Computed values

When a (11-21)-oriented hcp Zr surface is calculated with r²SCAN+rVV10, the E_surf is 2.05 J/m². In experiments on Zr (α (hcp), P63/mmc), the mean surface energy is 1.9 J/m².
We ran r2SCAN on Zr2PSe2 (R-3m) and found that its formation energy from the elements is -1.56 eV atom⁻¹.
When Li2GeS3 (Cmc21) is calculated with r2SCAN, the formation energy from the elements is -0.99 eV atom⁻¹.
We ran r2SCAN on the (001) surface of CdIn2Se4 (I-42m) and found that its E_surf is 0.43 J/m².
We ran r2SCAN on Sc6TeSe3 (P21/m) (remark: the magnetic order is undecided) and found that its max. atomic moment is 0.23 Bohr magnetons, its μ_0M_s is 0.04 T, its magnitude of the spin polarisation of the Fermi-level density of states is 17 % and its magnetic energy difference ΔE = E_other − EFM (lowest-energy other order) is 0.0 meV per magnetic atom.
We ran r²SCAN+rVV10 on GaTeCl (Pnnm) and found that its cell volume per atom is 28.7 A^3/atom. In the lab, GaTeCl (Pnnm) shows a volume of 28.80 Å³/atom (diffraction).
When K_i in ordered Hf0.5Ti0.5O2 (P-1) is calculated with r²SCAN, against HSE06's band edges, the depth of the donor charge transition level from the CBM is 1.09 eV and the deepest defect level measured from the nearest band edge is 1.09 eV.
When CuZn2GaTe4 (I-4) is calculated with r²SCAN+rVV10, the mass density is 5.85 g cm⁻³ and the cohesive energy is 2.99 eV atom⁻¹.